Task: estimate the DFT-PBEsol result for IrLaAs (I4_1md, tetragonal).
Answer: lowest q = 0 optical phonon frequency ν_opt (minus sign if imaginary) 61.65 cm⁻¹

Task: estimate the MS0 result for BaAuGa3 (I4mm).
Answer: density of states N(E) averaged over approximately EF ± 0.2 eV 0.411 states/eV per atom

Task: estimate the MACE-MPA-0 (machine-learned potential) result for Al2CuAg (P6_3mc, hexagonal).
Answer: lowest q = 0 optical phonon frequency ν_opt (minus sign if imaginary) 29.07 cm⁻¹

Q: What does DFT (r2SCAN) give for MgRb2GeTe4 (I-42m, tetragonal) (ε_biax = +0.8% in the (100) plane) (remark: doubtful)?
A: The static εr is 8.5.

Q: What does r²SCAN+D4 give for Ba4SrO5 (I4/m) (remark: without LO-TO splitting)?
A: The highest optical phonon frequency at Γ is 311 cm⁻¹.

As measured, AgCNS (C2/c) has a band gap of 3.4 eV (powder, nanostructure, diffuse reflectance).
Task: estimate the DFT (LDA) result for orthorhombic AgCNS (ε_biax = -3% in the (001) plane).
Answer: theoretical band-gap energy 1.98 eV

Q: What does DFT-PBEsol give for Na7BiO6 (R3)?
A: The enthalpy of formation is -1.31 eV/atom.

Q: What does DFT (r2SCAN) give for CuYTe2O8 (P-1, triclinic)?
A: The density of states N(E) averaged over approximately EF ± 0.4 eV is 0.196 states/eV per atom, the Hill-averaged shear modulus GH is 48.26 GPa, the Hill Young's modulus EH is 123.4 GPa, the Poisson's ratio (Hill) is 0.278, the aggregate compressional wave velocity VP is 5.221 km/s and the polycrystalline shear wave velocity is 2.894 km/s.

Task: estimate the DFT-PBEsol result for CdCu2SiSe4 (Pmn2_1, orthorhombic) (uniaxial ε_[010] = +3%, ε⊥ = 0).
Answer: strain energy per atom 5.948 meV/atom and σ (uniaxial, tension positive) 2.845 GPa

Q: What does rVV10 give for PtTe (R-3m, rhombohedral)?
A: The lowest q = 0 optical phonon frequency ν_opt (minus sign if imaginary) is 80.07 cm⁻¹.

Q: What does PET-OMAD-S (machine-learned potential) give for In5N2As2Sb (R3m, rhombohedral) (remark: without LO-TO splitting)?
A: The highest optical phonon frequency at Γ is 492 cm⁻¹.

Task: estimate the r²SCAN+SOC result for AlPd2Pt (P4/mmm, tetragonal).
Answer: density of states N(E) averaged over approximately EF ± 0.2 eV 0.731 states/eV per atom and average Fermi velocity 3.654 10⁵ m/s

Task: estimate the PET-OMat-S (machine-learned potential) result for RhCoNb10 (C2/m, monoclinic) (ε_biax = -1.5% in the (100) plane).
Answer: strain energy per atom 5.703 meV/atom and average in-plane stress (tensile positive) -3.595 GPa

In experiments on Sb2O3 (Pccn), the formation enthalpy is -706.1 kJ/mol (valentinite, 298.15 K).
Task: estimate the DFT (r2SCAN) result for antimony trioxide (Pccn, orthorhombic).
Answer: enthalpy of formation -1.40 eV/atom

Task: estimate the DFT (r2SCAN) result for PdMgSrGe2 (I-4m2, tetragonal).
Answer: enthalpy of formation -0.65 eV/atom

Q: What does DFT-PBEsol give for ordered Zr0.5Ti0.5V2 (F-43m, cubic)?
A: The compression modulus is 154 GPa.